Calculated properties

According to PBE+U, RbSbCrO4 [R-3] has an atomic volume of 18 Å³/atom. At the PET-MAD-S 1.6+D3(BJ) (machine-learned potential) level, 2H-tin disulfide [P-3m1] shows an atomic volume of 23 Å³/atom. According to r2SCAN+D3(BJ), Sc2TeSe [P3m1] (+1.6% biaxial strain in the (0001) plane) has an atomic volume of 25 Å³/atom. At the PBEsol level, Sn4S5Se3 [Cm] (under biaxial strain of -1.6% in the (001) plane) shows an atomic volume of 24 Å³/atom. According to SevenNet-l3i5 (machine-learned potential), La3TiAl2O9 [P4/mmm] has an atomic volume of 12 Å³/atom. According to PBE+D3(BJ), SnGe3Si2N8 [Pm] has an atomic volume of 12 Å³/atom. According to SevenNet-0+D3(BJ) (machine-learned potential), rhombohedral antimony selenide [R-3m] has an atomic volume of 26 Å³/atom. In experiments on Sb2Se3 (Pnma), the volume is 26.92 Å³/atom (diffraction). At the PBE level, berlinite-type gallium phosphate shows an atomic volume of 14 Å³/atom. In the lab, GaPO4 (P3121) shows a volume of 12.74 Å³/atom (293 K, diffraction). According to PET-OMAD-S+D3(BJ) (machine-learned potential), Zn3SeTe2 [P3m1] has an atomic volume of 25 Å³/atom. At the Tersoff (force field) level, hexagonal diamond Si [P63/mmc] shows an atomic volume of 20 Å³/atom. Experiment gives Si (Fd-3m) a volume of 20.02 Å³/atom (diffraction). At the LDA level, Si3Ge2Sn [P3m1] (under biaxial strain of -0.5% in the (0001) plane) shows an atomic volume of 22 Å³/atom. According to MACE-MPA-0 (machine-learned potential), SrPbZr2O6 [I-42m] (under biaxial strain of +1.5% in the (001) plane) has an atomic volume of 15 Å³/atom. According to PBE, Ge3Si [P3m1] has an atomic volume of 23 Å³/atom. At the GFN1-xTB (tight binding) level, MoSSe [P3m1] (under biaxial strain of +0.75% in the (0001) plane) (remark: doubtful: it relaxed to a cell whose proportions differ from the given one's by over 8%) shows an atomic volume of 19 Å³/atom. At the LDA level, LiAlPtSn [F-43m] shows an atomic volume of 16 Å³/atom. At the r2SCAN level, BaCaNb2O6 [P4/mmm] shows an atomic volume of 13 Å³/atom. According to PBE, rock-salt silver bromide [Fm-3m] has an atomic volume of 25 Å³/atom. In the lab, it shows a volume of 24.07 Å³/atom (diffraction). According to PET-OMAD-S (machine-learned potential), Sr2ZrPbS6 [P-3m1] (at a pressure of 4.5 GPa) has an atomic volume of 22 Å³/atom. According to PET-MAD-S 1.6 (machine-learned potential), beta-tin germanium has an atomic volume of 19 Å³/atom. In experiments on Ge (Fd-3m), the volume is 22.63 Å³/atom (diffraction). At the PET-OMat-S (machine-learned potential) level, cobalt monogermanide (CoGe) [R-3m] shows an atomic volume of 13 Å³/atom. According to PBEsol, ScAsO4 [I-4] has an atomic volume of 22 Å³/atom. According to MACE-MPA-0 (machine-learned potential), NbMoPt2 [Pm] has an atomic volume of 16 Å³/atom. According to MACE-MPA-0 (machine-learned potential), ZrPtSi2 [Pmn2_1] has an atomic volume of 16 Å³/atom. At the PBE level, lithium bismuthate (LiBiO3) [R-3c] shows an atomic volume of 12 Å³/atom.